SnGeSe2 (space group P21/m), sheet, 2 layers
functional: rev-vdW-DF2
hole mass (harmonic mean over directions): 0.265 m_e

CdMg2O6Zn3 (space group C2)
functional: DFT-PBE
longitudinal speed of sound in a polycrystal: 5.857 km/s
transverse speed of sound in a polycrystal: 2.782 km/s
elastic Debye temperature: 397.1 K

Al3As3GaP (space group Amm2)
functional: PET-MAD-S 1.6 (machine-learned potential)
volume: 22.3 Å³ per atom

GaAlAsSb (space group P3m1), (11-20) surface, 6.3 Å film
functional: DFT (LDA)
ionization potential: 5.27 eV

HfO8TiZr2 (space group P1)
functional: DFT-PBE
remark: doubtful
mean electron effective mass: 4.08 electron masses

vanadium diantimonide (101) (space group I4/mcm), t_film = 6.3 Å
functional: DFT-r2SCAN
remark: doubtful
work function: 4.40 eV

Hf2ZrS3Se3 (space group Cm), sheet, 2 layers
functional: DFT-r2SCAN
remark: doubtful
ionization potential: 6.00 eV

M-type yttrium tantalate
functional: DFT-r2SCAN
computed widest gap near the Fermi level: 4.599 eV
computed gap between filled and empty levels: 4.599 eV
observed: optical gap 5.0 eV (single crystal, absorption edge from Tauc plots of polarized transmittance)

KLaHf2O6 (space group Imm2), (100) surface, 11.7 Å film
functional: DFT-PBE
surface energy: 0.96 J/m²

1T-PtSSe, nanosheet, number of layers: 1
functional: optB88-vdW
remark: doubtful
ionization potential: 6.52 eV

wurtzite zinc selenide (space group P63mc), neutral missing Se atom (V_Se), 36 atoms per supercell
functional: DFT-PBEsol
computed widest gap near the Fermi level: 1.502 eV
computed gap between filled and empty levels: 1.502 eV
observed: undoped ZnSe (wurtzite, P63mc): band gap 2.8 eV

BaIn4 (100) (space group I4/mmm), t_film = 9.9 Å
functional: DFT-r2SCAN
computed band gap: 0.00 eV